DFT results

crystal & space group & method & remark & E$_{form}$ [eV per atom] & experimental value \\
\hline
Rb2BaPtO4 & I-4m2 & DFT-HSE06 & - & -1.29 & - \\
ordered NbTe$_{1.25}$S$_{0.75}$ & Cm, #8 & rSCAN & doubtful: it includes the strain energy of another functional's geometry & -0.74 & - \\
K3MgCoBiO6 & C2 & TM & doubtful: it includes the strain energy of another functional's geometry & -1.52 & - \\
NbAu$_{3}$SeS$_{2}$Te & Cm, #8 & WC & doubtful: it includes the strain energy of another functional's geometry & -0.30 & - \\
SnAlTi$_{4}$C$_{2}$ & P$\bar{6}$m2, #187 & PET-OMAD-S (machine-learned potential) & - & -0.79 & - \\
Y6InBiO2 & Fm-3m & TPSS & - & -1.48 & - \\
NaYSSe & Cmmm, #65 & MACE-MPA-0 (machine-learned potential) & - & -1.68 & - \\
Bi$_{2}$Ag$_{3}$Rb$_{2}$Fr & R$\bar{3}$m, #166 & DFT-PBEsol & - & -0.23 & - \\
NiMn$_{5}$ & P$\bar{6}$2m, #189 & OFR2 & - & 0.04 & - \\
ordered Ta$_{0.5}$Nb$_{0.5}$ & Fd$\bar{3}$m, #227 & DFT (LDA) & - & 0.00 & - \\
CsPSO$_{2}$ & Immm, #71 & DFT-r2SCAN & - & -1.77 & - \\
Al$_{3}$As$_{2}$N & Cmc2$_{1}$, #36 & AM05 & doubtful: it includes the strain energy of another functional's geometry & -0.64 & - \\
Ag$_{2}$RbCl$_{3}$ & Immm, #71 & DFT-r2SCAN & - & -1.17 & - \\
CaCs$_{2}$ICl$_{3}$ & Immm, #71 & DFT (LDA) & doubtful: it includes the strain energy of another functional's geometry & -2.19 & - \\
rhombohedral NbKO$_{3}$ & - & DFT (LDA) & - & -2.91 & NbKO3 (orthorhombic perovskite, Amm2): formation enthalpy -1336 kJ/mol (powder, 298 K, oxide melt solution calorimetry with thermochemical cycle) \\
ordered CaHg$_{0.5}$Zn$_{0.5}$Te$_{2}$ & R3m, #160 & DFT (LDA) & - & -0.75 & - \\
Ga$_{5}$IrSc$_{3}$ & P$\bar{6}$2m, #189 & DFT-PBEsol & - & -0.77 & - \\
Ga3AlPSb3 & Cm & r2SCAN+D4 & - & -0.26 & - \\
BiAuSr$_{2}$O$_{6}$ & C2/m, #12 & MACE-MPA-0 (machine-learned potential) & - & -1.72 & - \\
IrNi5 & Cmmm & SevenNet-l3i5 (machine-learned potential) & - & 0.01 & - \\
In$_{3}$Pd$_{3}$Pt$_{3}$ScZr$_{2}$ & Imm2, #44 & GAM & - & -0.75 & - \\
RuZrI$_{6}$ & P31m, #157 & DFT (LDA) & - & -0.99 & - \\
AgScBaS$_{2}$Se & Cmcm, #63 & DFT-r2SCAN & - & -1.71 & - \\
KHF & C2/m, #12 & RPA@r2SCAN & doubtful: it includes the strain energy of another functional's geometry & -1.89 & - \\
CuAgBa$_{2}$P$_{2}$ & P$\bar{6}$m2, #187 & DFT-r2SCAN & - & -0.86 & - \\
ordered Al$_{0.5}$Ga$_{0.5}$Sb$_{0.25}$As$_{0.75}$ & Pmm2, #25 & optB88-vdW & - & -0.40 & - \\
ordered Pd$_{2}$Si$_{0.25}$Ge$_{0.75}$ & I4mm, #107 & r2SCAN+SOC & - & -0.51 & - \\
Zr$_{2}$HfC & Cmmm, #65 & DFT-r2SCAN & - & -0.49 & - \\
Ce$_{2}$N$_{2}$S & P$\bar{3}$m1, #164 & DFT-HSE06 & - & -1.98 & - \\
ordered YIn$_{1.5}$Ga$_{1.5}$As$_{4}$ & P3m1, #156 & DFT-PBEsol & - & -0.37 & - \\
Ga$_{4}$InIrY & P4/mmm, #123 & MS1 & doubtful: it includes the strain energy of another functional's geometry & -0.59 & - \\
ZnMo$_{2}$ & P$\bar{3}$m1, #164 & DFT-r2SCAN & - & 0.06 & - \\